tausonite (SrTiO3) by DFT (r2SCAN) => theoretical band gap 2.26 eV; vs expt.: band gap = 3.25 eV (perovskite, indirect)
Hf2TiSe6 in P-3m1, No. 164 by hybrid DFT (HSE06) => theoretical band gap 0.64 eV
γ-H2CdO2, -2% uniaxial strain along [100] by DFT (LDA) => theoretical band gap 1.55 eV; vs expt.: H2CdO2 (P-3m1): band gap = 4.45 eV (nanostructure, 40 nm, optical absorption)
monoclinic InSe in C2/m, No. 12 by HSE06@PBE => theoretical band gap 1.55 eV; vs expt.: InSe (phase not stated): band gap = 1.25 eV
CaMgS2 in R-3m, No. 166 by HSE06@PBE => theoretical band gap 3.90 eV
Ga7N2P3As2 in Cm, No. 8 by DFT (PBEsol) => theoretical band gap 0.43 eV
Mg5ZnO6 in Cm, No. 8 by HSE06@PBE => theoretical band gap 4.46 eV
NaYC2O6 in C2, -0.8% uniaxial strain along [100] by HSE06@PBE => theoretical band gap 6.83 eV